DFT results

compound & space group & case & theory & result & lab value \\
\hline
germanium disulfide & Fdd2, orthorhombic & - & DFT-r2SCAN & lattice parameter a 11.30 Å; length of lattice vector b 22.69 Å; c-axis lattice parameter 7.796 Å; calculated density 2.725 g/cm³; ⟨d$_{NN}$⟩ 2.226 Å; shortest interatomic distance 2.223 Å & a = 11.66, b = 22.34, c = 6.86 Å (diffraction, on the paper's own axes), density 2.94 g/cm³ (orthorhombic, single crystal) \\
AlICl$_{6}$ & P2$_{1}$, monoclinic & Br dopant on an I site, on 1 of 6 sublattice sites & r²SCAN+D3(BJ) & lattice parameter a 6.052 Å; length of lattice vector b 10.89 Å; c-axis lattice parameter 7.000 Å; mean distance between the dopant and its 2 nearest neighbours 2.197 Å; per-atom volume change ΔV/V$_{0}$ -0.967 % & - \\
ordered Mg$_{0.5}$Zn$_{0.5}$Se & Pmn2$_{1}$, orthorhombic & Al dopant on a Zn site, 6.25% Al substitution & DFT-r2SCAN & lattice parameter a 4.124 Å; length of lattice vector b 8.234 Å; c-axis lattice parameter 5.798 Å; mean distance between the dopant and its 4 nearest neighbours 2.439 Å; per-atom volume change ΔV/V$_{0}$ 0.572 % & - \\
Ta3W4Cr & P4/mmm & Mo substituting for Cr, 1 in 4 & DFT-r2SCAN & lattice parameter a 3.182 Å; c-axis lattice parameter 12.77 Å; mean distance between the dopant and its 8 nearest neighbours 2.710 Å; per-atom volume change ΔV/V$_{0}$ 0.793 % & - \\
HfNbO4 & P-421m & N substituting for O (next to 2 Hf and 1 Nb), 1 in 16 & DFT-r2SCAN & lattice parameter a 4.819 Å; c-axis lattice parameter 6.327 Å; mean distance between the dopant and its 3 nearest neighbours 2.022 Å; per-atom volume change ΔV/V$_{0}$ 0.072 % & - \\
SrSn$_{2}$Te$_{3}$ & C2/m, monoclinic & - & DFT-r2SCAN & lattice parameter a 7.950 Å; length of lattice vector b 13.87 Å; c-axis lattice parameter 4.595 Å; calculated density 5.686 g/cm³; ⟨d$_{NN}$⟩ 3.214 Å; angle β between the conventional lattice vectors a and c 125.3 degrees & - \\
Lu$_{3}$AlN & Pm$\bar{3}$m, cubic & - & DFT-r2SCAN & lattice parameter a 4.620 Å; calculated density 9.528 g/cm³; ⟨d$_{NN}$⟩ 2.501 Å; average distance from Lu to its 2 nearest neighbors 2.310 Å & - \\
Rh2O3 & Pbcn & P substituting for O (site 1 of 2), 1 in 24 & DFT-r2SCAN & lattice parameter a 7.290 Å; length of lattice vector b 5.243 Å; c-axis lattice parameter 5.444 Å; mean distance between the dopant and its 4 nearest neighbours 2.132 Å; per-atom volume change ΔV/V$_{0}$ 2.531 % & - \\
Pt$_{2}$Bi$_{3}$Te & P$\bar{3}$, trigonal & Mo dopant on a Bi site, on 1 of 18 sublattice sites & DFT-r2SCAN & lattice parameter a 8.182 Å; c-axis lattice parameter 5.518 Å; mean distance between the dopant and its 3 nearest neighbours 2.518 Å; per-atom volume change ΔV/V$_{0}$ -1.201 % & - \\
ordered Sn$_{0.125}$Ge$_{0.875}$ & Imm2, orthorhombic & Al dopant on a Ge site (site 7 of 7), on 1 of 28 sublattice sites & DFT-r2SCAN & lattice parameter a 4.074 Å; length of lattice vector b 26.96 Å; c-axis lattice parameter 7.078 Å; mean distance between the dopant and its 4 nearest neighbours 2.473 Å; per-atom volume change ΔV/V$_{0}$ 0.025 % & - \\
calcium orthovanadate & C2/m, monoclinic & Te dopant on a Ca site (site 2 of 2), on 1 of 12 sublattice sites & DFT-HSE06 & lattice parameter a 10.09 Å; length of lattice vector b 5.572 Å; c-axis lattice parameter 6.737 Å; mean distance between the dopant and its 6 nearest neighbours 2.721 Å; per-atom volume change ΔV/V$_{0}$ 2.101 % & - \\
ordered HfSnS$_{2.5}$Se$_{1.5}$ & Pm, monoclinic & Te dopant on a S site (site 3 of 5), 20% Te substitution & r²SCAN+D3(BJ) & lattice parameter a 6.462 Å; length of lattice vector b 3.744 Å; c-axis lattice parameter 12.45 Å; mean distance between the dopant and its 3 nearest neighbours 2.880 Å; per-atom volume change ΔV/V$_{0}$ 4.190 % & - \\